[r²SCAN] BaRh2Ge2 (barium rhodium germanide) (I4/mmm, no. 139): bulk modulus = 71 GPa
[r2SCAN+rVV10] NaCl-type neptunium monotelluride: bulk modulus = 63 GPa [lab value: bulk modulus 62 GPa]
[PBE] Ti2VSi4Sb2 (Cmcm, no. 63): bulk modulus = 122 GPa
[r²SCAN] ZrBeGa (P63/mmc): bulk modulus = 128 GPa
[r²SCAN] Pt6Al2Si (platinum aluminum silicide) (P-62m, no. 189): bulk modulus = 218 GPa
[r2SCAN+rVV10] NpTe2 (neptunium telluride) (P4/nmm, no. 129): bulk modulus = 60 GPa
[r²SCAN] WB3P5 (P63mc, no. 186): bulk modulus = 165 GPa
[r²SCAN] TiCo2Ni (Cmcm): bulk modulus = 183 GPa
[r2SCAN+rVV10] Ba2LaAg5S6 (barium lanthanum silver sulfide) (C2/m, no. 12): bulk modulus = 59 GPa
[PBE] Na2H(OH) (P2/m): bulk modulus = 17 GPa
[r2SCAN+rVV10] Cs2BeSiO4 (Cm, no. 8): bulk modulus = 46 GPa
[r²SCAN] TiTa4 intermetallic (I4/m, no. 87): bulk modulus = 179 GPa